## CH₇F₅N₆O₂S (P-1, No. 2), at p = 1 GPa
HSE06+D3(BJ) results
calculated minimum direct band gap: 4.989 eV

## double perovskite cesium sodium indium chloride
HSE06 results
calculated minimum direct band gap: 4.518 eV
measured: optical gap = 4.9 eV (powder, UV-vis absorption)

## Cs2USe4 (I4/mmm)
r2SCANh results
calculated minimum direct band gap: 0.942 eV

## AgAlS₂ (silver aluminium sulfide) (Amm2, No. 38)
HSEsol results
calculated minimum direct band gap: 1.035 eV
measured: AgAlS2 (chalcopyrite, I-42d): band gap = 3.13 eV

## Ge₄STe₃ (R3m, No. 160), under biaxial strain of +1% in the (0001) plane, other dimensions fixed
HSE06 results
calculated minimum direct band gap: 0.471 eV

## InB₃AsPSb₂ (I2₁2₁2₁, No. 24)
HSE12s results
calculated minimum direct band gap: 0.539 eV

## Al₄TeSe₅ (C2, No. 5)
HSE06 results
calculated minimum direct band gap: 1.728 eV
median energy of optical transitions: 5.296 eV

## KInP₂S₇ (C2, No. 5), at p = 2 GPa
r2SCANh results
calculated minimum direct band gap: 3.181 eV

## Ba2SnGeO6 (P4/mmm)
GGA-PBEsol results
remark: doubtful: the gap is so narrow that the bands may be crossed or inverted
calculated minimum direct band gap: 0.485 eV

## rhombohedral Lu₆MoO₁₂
LAK results
calculated minimum direct band gap: 2.356 eV

## CdHfN₂ (I4₁/amd, No. 141)
HSE06 results
calculated minimum direct band gap: 2.774 eV
median energy of optical transitions: 6.266 eV

## AgCuCdSiSe4 (I-4)
PBE0 results
calculated minimum direct band gap: 2.052 eV

## Ag₂Zn₂AlGaSe₆ (P1, No. 1), uniaxially strained by -3% along [010]
r2SCAN+D3(BJ) results
calculated minimum direct band gap: 0.927 eV

## Li2TiI6 (P-31m)
HSE06+D3 results
calculated minimum direct band gap: 1.857 eV

## CsKO₂ (C2/c, No. 15)
HSE06 results
calculated minimum direct band gap: 3.431 eV
harmonic mean of the directional hole effective masses: 3.461 m0

## SrSnTeO₆ (P312, No. 149)
mTASK results
calculated minimum direct band gap: 4.917 eV

## KSbI₄ (C2/m, No. 12), (100) biaxial strain, ε = +0.75%
evGW0@r2SCAN results
calculated minimum direct band gap: 2.938 eV

## MgCd₃S₂Se₂ (R3m, No. 160), under biaxial strain of +3% in the (0001) plane, other dimensions fixed
HSE06 results
calculated minimum direct band gap: 1.255 eV
strain energy: 17.78 meV atom⁻¹
mean biaxial stress (tension positive): 4.523 GPa

## BaSr₃SeTe₃ (Amm2, No. 38), (010) biaxial strain, ε = -2%
HSE06 results
calculated minimum direct band gap: 2.369 eV
harmonic mean of the directional hole effective masses: 0.415 m0
strain energy: 9.229 meV atom⁻¹
mean biaxial stress (tension positive): -2.066 GPa

## In₅Ga₂AlN₈ (P3m1, No. 156)
GGA-PBEsol results
calculated minimum direct band gap: 0.169 eV

## C₁₁H₁₃ClN₂O (P-1, No. 2)
LDA results
calculated minimum direct band gap: 3.225 eV

## Pb2CdHgSe4 (P3m1)
HSE06 results
calculated minimum direct band gap: 1.179 eV

## SnSe (tin monoselenide) (P2₁/m, No. 11)
M06-SX results
calculated minimum direct band gap: 1.279 eV
harmonic mean of the directional hole effective masses: 0.159 m0
measured: SnSe (orthorhombic (GeS-type, Pnma)): smallest direct gap = 1.07 eV (single crystal, 20 K, photoreflectance); SnSe (orthorhombic, distorted NaCl, Pnma): hole mass = 0.15 m_e

## GaBN₂ (Aem2, No. 39), at p = 1 GPa
GLLB-SC results
calculated minimum direct band gap: 5.054 eV